Sb2S3 in R-3m, No. 166, substitutional arsenic impurity at the sulfur site (6-fold site), under -0.5% of biaxial strain in the (0001) plane, 1 in 21 by PBE+D3(BJ) -> lattice constant a 3.859 Å, unit-cell parameter c 27.20 Å, mean dopant-site bond length (CN = 6) 2.842 Å, relative change in volume per atom -0.500 %
InGaAsP in Pmc21, No. 26, (010) facet, 21.5 Å film by HSE06@PBE -> valence band maximum below the vacuum level 5.2 eV
WMoS3Te in Imm2, No. 44, neutral tungsten-on-molybdenum antisite (site 2 of 2), 24-atom cell by GGA-PBEsol -> computed E_gap (HOMO-LUMO) 0.086 eV
NaZnSb in P4/nmm, No. 129, substitutional gold impurity at the zinc site, 1 in 8 by GGA-PBEsol -> electronic DOS in a window of about ±0.4 eV centered on the Fermi energy 0.163 states/eV per atom
hcp Re by GGA-PBE -> V/N 15 Å³/atom; vs measured: volume = 14.71 Å³/atom (diffraction)
Mg3Al2O6 in R3m, No. 160, substitutional nitrogen impurity at the oxygen site (site 1 of 6), 16.7% N by GGA-PBE -> total spin moment ms of the cell 1 Bohr magnetons, largest on-site spin moment 0.719 Bohr magnetons
Mn3VIn2B4 in Cm by GGA-PBEsol -> computed bandgap 0.0 eV
CoNiAl2 in P21, No. 4, (100) facet, 13.8 Å film by LDA -> computed bandgap 0.0 eV